Compound & Symmetry & System & Functional & Result & observed \\
\hline
BaSnBi$_2$ & - & (001) surface slab, approximately 9 Å thick, indexed in the unit cell of the ordered structure & HSE06 & density of states within about 0.2 eV of the Fermi level 0.433 states/eV per atom & - \\
NiAuTe4 & P2/m & neutral Te vacancy (4-fold site), 24-atom cell & r²SCAN & density of states within about 0.4 eV of the Fermi level 0.486 states/eV per atom & - \\
Cs$_2$Ni$_3$Te$_4$ & Fmmm, no. 69 & - & PET-OMat-S (machine-learned potential) & energy of formation -0.49 eV per atom & - \\
AlN & R3m, no. 160 & neutral Al monovacancy ($\mathrm{V_{Al}}$) (site 1 of 5), supercell of 70 atoms & r²SCAN & net spin moment of the cell 3 μB; largest spin moment on one atom 0.530 μB & - \\
delafossite AgAlO2 & R-3m & - & r²SCAN & volume 11.0 Å³ per atom & AgAlO2 (P63/mmc): volume 11.09 Å³/atom (diffraction) \\
Sr3Zn2Sn2 & C2/m & Ca substituting for Sr (12-fold site), 1 in 15 & PET-MAD-S 1.6 (machine-learned potential) & substitution energy 0.20 eV & - \\
Ga$_2$Al$_2$B$_2$As$_5$P & C2, no. 5 & - & vdW-DF2 & hole mass (harmonic mean over directions) 0.199 m_e & - \\
Mg$_2$CdZn$_3$Te$_6$ & P1, no. 1 & neutral Te monovacancy ($\mathrm{V_{Te}}$) (site 6 of 6), supercell of 24 atoms & N12-SX & computed widest gap near the Fermi level 2.186 eV; computed gap between filled and empty levels 2.186 eV & - \\